DFT results

Calculations on orthorhombic ordered HfSn0.5Si0.25Ge0.25O4 [Pmmm, no. 47] with DFT (PBEsol) yield a hole effective mass (harmonic mean over directions) of 1.703 m_0.
With HSEsol, we obtain for rhombohedral ScInAl2O6 [R3, no. 146] a calculated largest gap near EF of 5.233 eV and a calculated E_gap (HOMO-LUMO) of 5.233 eV.
With PBE0@PBE, we obtain for the (010) surface plane of sinoite (disilicon dinitride oxide) (8.3 Å film) an ionization potential of 7.90 eV.
Calculations on trigonal Mg3H4Se5 [P-3m1, no. 164] with PBE+D3 yield a calculated largest gap near EF of 2.638 eV and a calculated E_gap (HOMO-LUMO) of 2.638 eV.
With HSE06@PBE, we obtain for the rhombohedral ordered Cd0.5Mg0.5S0.5Se0.5(11-20) surface [R3m, no. 160] (4.2 Å film) a calculated Eg (direct) of 3.495 eV.
With DFT (PBEsol), we obtain for orthorhombic FeCoB [Fmmm, no. 69] a magnetization M of 0.93 μB per atom.
With DFT-LDA, we obtain for a sheet of Hf3Zr2S10 [C2/m] (2 layers) a calculated Eg (direct) of 1.028 eV.
Calculations on B3N2As [C2/m] with DFT (PBE) yield a density of states N(E) averaged over approximately EF ± 0.4 eV of 0.114 states/eV per atom.
With DFT (PBE), we obtain for V_{Hg}^{0} in tetragonal ordered HgS0.5Te0.5 [P-4m2, no. 115] (under -0.5% of biaxial strain in the (001) plane, 32-atom cell) a calculated E_gap (HOMO-LUMO) of 0.000 eV.
Calculations on tetragonal LaIr2As2 [P4/nmm, no. 129] with DFT (PBE) yield a lattice parameter a of 4.327 Å, a lattice parameter c of 10.14 Å, a ρ of 11.78 g/cm3, an average distance from each atom to its closest neighbor of 2.650 Å and a minimum nearest-neighbour distance of 2.461 Å.
Calculations on an isolated sheet of monoclinic ordered GeS0.5Se0.5 [P21/m, no. 11] (2 layers) with rVV10 yield a calculated Eg (direct) of 1.237 eV. As measured, bulk GeS0.5Se0.5 (alloy, Pnma) has a smallest direct gap of 1.38 eV (polarised absorption and photoreflectance).
Calculations on an isolated sheet of monoclinic Sn2GeS2Se4 [Cm, no. 8] (1 layer) with PBE+D3(BJ) (remark: doubtful) yield a conduction band minimum below the vacuum level of 5.34 eV.